First-principles data

DFT (PBE) predicts that β-Li3VO4 (6 GPa) (remark: doubtful) has a CBM effective mass of 8.74 mₑ.
optB88-vdW predicts that Ba2ZrTiO6 (#225) has a calculated Eg (direct) of 2.306 eV.
HSE06@PBE predicts that ordered Ge0.5Si0.5C (#164) has a calculated Eg (direct) of 2.345 eV.
HSE06 hybrid DFT gives W2Mo2S3Se5 (#6) a calculated E_gap of 1.26 eV.
DFT (PBEsol) gives ordered In0.5Ga0.5 (#166) a ρ of 6.955 g/cm3, a mean NN distance of 3.020 Å, a unit cell dimension a of 3.292 Å, a lattice parameter c of 14.08 Å and a minimum Ga–neighbor distance d_min of 3.020 Å.
When unstrained La3NbO7 (phase not stated) is measured, the band gap is 3.9 eV (powder). HSE06@PBE gives La3NbO7 (#63) (+1.2% strain applied along the [100] axis) a calculated E_gap of 4.83 eV.
Experiment gives BP (zinc blende, F-43m) a bulk modulus of 173 GPa (elastic measurements). DFT (PBEsol) predicts that wurtzite BP has a bulk modulus B0 of 170 GPa.
DFT-LDA predicts that AgCu5Sn2 (#6) (+2.4% strain applied along the [001] axis) has a unit cell dimension a of 4.757 Å, a cell parameter along the b axis of 4.262 Å, a lattice parameter c of 5.611 Å, a ρ of 9.680 g/cm3, a mean NN distance of 2.603 Å and a shortest Sn nearest-neighbour distance of 2.682 Å.
PBE+SOC predicts that HfSiSe (#129) has a calculated E_gap of 0.00 eV.
WC predicts that a two-dimensional (2D) nanosheet of HfSnSe4 (keeping the HfSnS4 lattice) has a work function Φ of 5.48 eV.
When LaAlO3 (Pm-3m) is measured, the volume is 11.11 Å³/atom (diffraction). PBEsol+D4 gives cubic perovskite LaAlO3 an average volume per atom of 10.6 Å³ per atom.
LAK predicts that In3GaTe2Se2 (#5) (-1.6% strain applied along the [001] axis) has a calculated E_gap of 1.24 eV.
PBE+D3(BJ) gives TiSnS4 (#164) (+1.2% equibiaxial strain in (0001)) (remark: without LO-TO splitting) an ω_max(Γ) of 364 cm^-1.
vdW-DF predicts that Li2Zn2AlSb (#160) has a formation energy of -0.29 eV/atom.
DFT (PBEsol) predicts that In6GaTe6Se (R3m) has a unit cell dimension a of 4.290 Å, a lattice parameter c of 73.60 Å, a ρ of 6.809 g/cm3, a mean NN distance of 3.014 Å, a shortest Se nearest-neighbour distance of 2.880 Å and a longest Se bond length in the first coordination shell of 2.881 Å.
DFT (PBE) gives Pb2ZrSnO6 (#123) a lowest q = 0 optical phonon frequency ν_opt (minus sign if imaginary) of -113.2 cm^-1.
DFT (PBE) predicts that HfZr2TiO8 (I-4) (+1.5% biaxial strain in the (110) plane) has a lattice parameter c of 10.70 Å, a ρ of 6.553 g/cm3, a mean NN distance of 1.977 Å, a shortest Ti nearest-neighbour distance of 1.845 Å, a longest Ti bond length in the first coordination shell of 1.887 Å and an out-of-plane strain normal to (110) of -2.110 %.
DFT-LDA gives antiperovskite Cr3GaN an average volume per atom of 10.5 Å³ per atom.
PET-OMat-S (machine-learned potential) predicts that Ge7SSe3Te3 (#8) has a formation energy of -0.15 eV/atom.
DFT-LDA gives MoReSe3Te (P3m1) (at 6 GPa) a DOS near EF (about ±0.2 eV) of 0.590 states/eV per atom, a largest local spin magnetic moment μ_spin of 0.001 Bohr magnetons and a spin polarisation near the Fermi level of 4.05 %.
DFT (PBE) gives MgCdSn2O6 (Cm) a unit cell dimension a of 11.82 Å, a cell parameter along the b axis of 3.271 Å, a lattice parameter c of 7.412 Å, a ρ of 5.713 g/cm3, a mean NN distance of 2.054 Å and a conventional-cell β of 107.5 °.
DFT (PBEsol) predicts that GaAlN2 (P4/mmm) has a unit cell dimension a of 2.927 Å, a lattice parameter c of 4.143 Å, a ρ of 5.834 g/cm3 and a mean NN distance of 2.070 Å.
PET-OMat-S (machine-learned potential) predicts that BiSb (#160) ((11-20)-plane biaxial strain: +4.5%, cell clamped out of plane) has a lowest q = 0 optical phonon frequency ν_opt (minus sign if imaginary) of 100.8 cm^-1.
When ZrTiO4 (alloy, Pbcn) is measured, the band gap is 3.65 eV (diffuse reflectance at room temperature). r2SCAN meta-GGA predicts that ZrTiO4 (Pc) has a calculated E_gap of 3.30 eV.
DFT (PBEsol) predicts that NaReO4 (I41/a) (+3.6% biaxial strain in the (001) plane, other dimensions held) has a mean NN distance of 1.881 Å, a shortest O nearest-neighbour distance of 1.752 Å and a longest O bond length in the first coordination shell of 1.752 Å.
DFT (PBEsol) predicts that Mg4Ir10CoNiB4 (#83) (-2.4% equibiaxial strain in (001)) has an out-of-plane strain normal to (001) of 1.775 %.
GLLB-SC gives a sheet of PtZrSSe3 a calculated E_gap of 1.12 eV.
MACE-MPA-0 (machine-learned potential) predicts that Ga3Al3N5P (#8) (-1.5% equibiaxial strain in (001)) has an average volume per atom of 12.4 Å³ per atom.
optB86b-vdW predicts that TaNbC (P-3m1) (+1.5% biaxial strain in the (11-20) plane) has a strain-induced change in total energy of 9.360 meV per atom and a direction-averaged in-plane stress σip (positive for tension) of 7.209 GPa.
r2SCAN meta-GGA gives LaSnPb2 (#123) a DOS near EF (about ±0.2 eV) of 0.607 states/eV per atom, an isotropic shear modulus μ (Hill approximation) of 23.32 GPa, a Young's modulus (Voigt–Reuss–Hill average) of 61.20 GPa, an elastic stiffness coefficient c11 of 76.84 GPa, an elastic stiffness coefficient c12 of 44.02 GPa and an elastic stiffness coefficient c13 of 43.57 GPa.
DFT (PBE) gives PbZrO2Se (P4/mmm) an average volume per atom of 19.3 Å³ per atom.
DFT-LDA predicts that BaMo2As2 (I4/mmm) has a DOS near EF (about ±0.2 eV) of 0.686 states/eV per atom.